Simulation summary

Zn2CdMgO4 [R3m] by PBEsol => second-order elastic constant C13 95.36 GPa, second-order elastic constant C33 198.5 GPa, second-order elastic constant C44 23.14 GPa, ν_H 0.386, speed of sound (longitudinal, polycrystalline) 5.536 km s⁻¹, transverse wave speed c_T in a polycrystalline solid 2.389 km s⁻¹
CuAl [Cm] by r²SCAN => volume 13.1 Å³ per atom; vs experiment: CuAl (C2/m): volume 14.03 Å³/atom (diffraction)
ScTlFr2Cl6 [Fm-3m] by PBE0-1/3 => calculated direct band gap 6.230 eV
LiAgGa2S4 [I-42m] by r²SCAN => volume 20.6 Å³ per atom